First-principles data

compound & symmetry & case & theory & result & experiment \\
\hline
O1-cobalt dioxide & P-3m1 & - & PBE+D3(BJ) & cell length a 2.815 Å; cell parameter along the c axis 4.340 Å; density 5.069 g/cc; average nearest-neighbor distance ⟨dNN⟩ 1.876 Å; mean layer spacing 4.340 Å & a = 2.82, c = 4.238 Å (X-ray powder diffraction) \\
Ba2PdO3 & Immm & (010) facet, d_slab = 8.3 Å & DFT (PBE) & E_vac − E_VBM 3.04 eV & - \\
zinc blende indium phosphide & F-43m & (110) facet, d_slab = 8.4 Å & DFT (PBE) & calculated band gap 1.23 eV & bulk InP (sphalerite, F-43m): band gap = 1.35 eV (at Γ) \\
RhCo2 & P-3m1 & (10-10) facet, d_slab = 11.3 Å & PET-OMat-S (machine-learned potential) & surface formation energy 2.27 J m-2 & - \\
LiOsO3 (lithium osmate) & R-3c & - & DFT (r2SCAN) & density of states N(E) averaged over approximately EF ± 0.4 eV 0.552 states/eV per atom & - \\
anti-Ruddlesden-Popper Ca4P2O & - & (100) facet, d_slab = 8.9 Å & PBE+D4 & E_vac − E_VBM 2.89 eV & - \\
In & I-43d & (001) surface, 7.3 Å film & DFT (LDA) & work function Φ 4.22 eV & In (tetragonal, In type, I4/mmm): work function = 4.08 eV \\
Ca3GeO & Imma & - & PBE+D3(BJ) & volume per atom 21.0 A^3/atom & Ca3GeO (Pm-3m): volume = 21.14 Å³/atom (diffraction) \\